- Co₂Si (dicobalt silicide) (P6₃/mmc, no. 194): DFT (LDA) volume 10.1 Å³ per atom [measured: Co2Si (Pnma): volume = 10.89 Å³/atom (diffraction)]
- PdCu₄Sb (palladium copper antimonide) (F4̄3m, no. 216): PET-OMAD-S (machine-learned potential) volume 13.6 Å³ per atom